First-principles data

cubic monostrontium ruthenate; PBEsol; volume 11.9 Å³/atom; vs experiment: SrRuO3 (Pnma): volume = 12.08 Å³/atom (diffraction)
Ga2AlP3 (I-4m2), +1.5% biaxial strain in the (001) plane; MACE-MPA-0 (machine-learned potential); volume 21.1 Å³/atom
BiAuO<sub>2</sub> (P4mm, no. 99); PBE+D4+U; volume 15.4 Å³/atom
V<sub>4</sub>Rb<sub>2</sub>O<sub>9</sub> (P4<sub>2</sub>/m, no. 84); PBE+U; volume 17.0 Å³/atom
SnFe<sub>4</sub>Ti<sub>2</sub>C (P4/mmm, no. 123), external pressure of 4 GPa; PBEsol; volume 11.3 Å³/atom
CdHg2Te3 (P3m1); PBE; volume 36.7 Å³/atom
CoSc2SnO6 (P-6m2); PBEsol; volume 11.9 Å³/atom
AlBP2 (P3m1), +1% biaxial strain in the (0001) plane; r2SCAN; volume 16.2 Å³/atom
In<sub>7</sub>ScN<sub>8</sub> (C2/m, no. 12); PBE; volume 12.9 Å³/atom
alpha-elemental tin (Fd-3m, no. 227); LDA; volume 33.0 Å³/atom; vs experiment: volume = 34.19 Å³/atom (diffraction)
Ca2BiNbO6 (Amm2); MACE-MPA-0 (machine-learned potential); volume 22.2 Å³/atom
CSi<sub>7</sub> (Amm2, no. 38), +1% strain applied along the [010] axis; Tersoff (force field); volume 17.2 Å³/atom
Sn<sub>2</sub>Pt<sub>2</sub>YGd (R3m, no. 160); PET-OMat-S (machine-learned potential); volume 24.9 Å³/atom
Cs2PbZnBr6 (Pmm2); PET-OMat-S (machine-learned potential); volume 39.0 Å³/atom
ZnNiZr<sub>6</sub> (Pm-3, no. 200), +0.8% strain applied along the [111] axis; PET-MAD-S 1.6 (machine-learned potential); volume 20.2 Å³/atom
TiZrBa<sub>2</sub>O<sub>6</sub> (P4/mmm, no. 123); PBEsol; volume 13.6 Å³/atom